DFT results

[MACE-MPA-0 (machine-learned potential)] NbBiSr2O6 (No. 25) (remark: without LO-TO splitting): highest zone-center phonon = 701 cm⁻¹
[GFN1-xTB (tight binding)] B2PN (No. 115), biaxially strained by -2.4% in the (001) plane (remark: without LO-TO splitting): highest zone-center phonon = 920 cm⁻¹
[PBE+D3(BJ)] GaIn3Te2Se2 (No. 156) (remark: without LO-TO splitting): highest zone-center phonon = 238 cm⁻¹
[EAM (force field)] cobalt aluminide (No. 198) (remark: without LO-TO splitting): highest zone-center phonon = 332 cm⁻¹
[Stillinger-Weber (force field)] Zn2SeTe (No. 156), (0001) biaxial strain, ε_∥ = +3%, ε_⊥ = 0 (remark: without LO-TO splitting): highest zone-center phonon = 295 cm⁻¹
[PET-MAD-S 1.6 (machine-learned potential)] magnesium telluride (No. 216) (remark: without LO-TO splitting): highest zone-center phonon = 239 cm⁻¹; vs experiment: MgTe (phase not stated): zone-centre TO phonon = 235 cm⁻¹ (300 K, Raman spectroscopy)
[PBEsol] Sn2GeSiO8 (P2/m) (remark: without LO-TO splitting): highest zone-center phonon = 837 cm⁻¹
[PET-OMat-S (machine-learned potential)] 4H-germanium (remark: without LO-TO splitting): highest zone-center phonon = 277 cm⁻¹; vs experiment: Ge (diamond, Fd-3m): highest zone-centre phonon = 300.7 cm⁻¹ (single crystal, 298 K, Raman scattering)
[EAM (force field)] B2 AuMg, (111) biaxial strain, ε_∥ = +3%, ε_⊥ = 0 (remark: without LO-TO splitting): highest zone-center phonon = 248 cm⁻¹
[MACE-MPA-0+D3(BJ) (machine-learned potential)] Hf2CaBaO6 (No. 121) (remark: without LO-TO splitting): highest zone-center phonon = 788 cm⁻¹
[PET-OMAD-S (machine-learned potential)] AlSb (F-43m) (remark: without LO-TO splitting): highest zone-center phonon = 309 cm⁻¹; vs experiment: highest zone-centre phonon = 319 cm⁻¹ (infrared reststrahlen reflectivity)
[PBE] tantalum ditelluride, 2D form (remark: without LO-TO splitting): highest zone-center phonon = 217 cm⁻¹
[PET-OMat-S (machine-learned potential)] ZrGeO4 (Cmmm) (remark: without LO-TO splitting): highest zone-center phonon = 753 cm⁻¹; vs experiment: ZrGeO4 (I41/a): highest zone-centre phonon = 802 cm⁻¹ (powder, Raman spectroscopy)
[rev-vdW-DF2] HfSSe (No. 156), ε_[0001] = -4.5%, uniaxial (remark: without LO-TO splitting): highest zone-center phonon = 304 cm⁻¹
[r²SCAN] zinc-blende gallium arsenide (No. 216), (001) biaxial strain, ε_∥ = +3%, ε_⊥ = 0 (remark: without LO-TO splitting): highest zone-center phonon = 247 cm⁻¹; vs experiment: unstrained GaAs (F-43m): highest zone-centre phonon = 269.1 cm⁻¹ (polycrystal, 295 K, micro-Raman)
[PBE] TlBiS2 (R-3m) (remark: without LO-TO splitting): highest zone-center phonon = 232 cm⁻¹
[r²SCAN] AlB2-type ZrB2 (P6/mmm), +2.4% uniaxial strain along [11-20] (remark: without LO-TO splitting): highest zone-center phonon = 768 cm⁻¹
[SevenNet-0 (machine-learned potential)] AlRu8Ti3 (No. 160) (remark: without LO-TO splitting): highest zone-center phonon = 416 cm⁻¹
[CHGNet 0.3.0 (machine-learned potential)] carbon, 2D form, ε_biax = +1.2% in plane (remark: without LO-TO splitting): highest zone-center phonon = 1139 cm⁻¹
[PBEsol] NaAuTe (P63/mmc) (remark: without LO-TO splitting): highest zone-center phonon = 152 cm⁻¹
[PBEsol] TlPI4 (No. 65) (remark: without LO-TO splitting): highest zone-center phonon = 256 cm⁻¹
[RPBE+D3] 4H-SiC (P63mc) (remark: without LO-TO splitting): highest zone-center phonon = 905 cm⁻¹; vs experiment: SiC (3-layer polytype, F-43m): highest zone-centre phonon = 795 cm⁻¹ (Raman)
[PBE] MgZnO2 (P3m1), +1% biaxial strain in the (0001) plane (remark: without LO-TO splitting): highest zone-center phonon = 508 cm⁻¹
[MACE-MPA-0 (machine-learned potential)] trititanium aluminide (No. 194), (0001) biaxial strain, ε_∥ = -2.25%, ε_⊥ = 0 (remark: without LO-TO splitting): highest zone-center phonon = 298 cm⁻¹
[PET-OMat-S (machine-learned potential)] Al4Co6TaHf (No. 25) (remark: without LO-TO splitting): highest zone-center phonon = 349 cm⁻¹
[PBEsol] FeBi2ScO6 (No. 146) (remark: not the ground state; without LO-TO splitting): highest zone-center phonon = 633 cm⁻¹
[PBEsol] MoWO6 (No. 4), (001) biaxial strain, ε_∥ = +2.4%, ε_⊥ = 0 (remark: without LO-TO splitting): highest zone-center phonon = 989 cm⁻¹
[PET-OMat-S (machine-learned potential)] CuAu-ordered AlGaN2 (No. 115), -3% strain along the [001] axis, no transverse cell relaxation (remark: without LO-TO splitting): highest zone-center phonon = 691 cm⁻¹
[MACE-MPA-0 (machine-learned potential)] Al2MnLa (No. 123) (remark: without LO-TO splitting): highest zone-center phonon = 261 cm⁻¹
[PET-OMat-S (machine-learned potential)] TiMo2N3 (P63/mmc) (remark: without LO-TO splitting): highest zone-center phonon = 562 cm⁻¹
[PET-MAD-S 1.6 (machine-learned potential)] SiGe (No. 51) (remark: without LO-TO splitting): highest zone-center phonon = 481 cm⁻¹; vs experiment: Si0.5Ge0.5 (diamond-type random alloy, Fd-3m): highest zone-centre phonon = 490 cm⁻¹ (film, 300 K, Raman scattering)
[PBEsol] Pb3La5C (No. 193) (remark: without LO-TO splitting): highest zone-center phonon = 447 cm⁻¹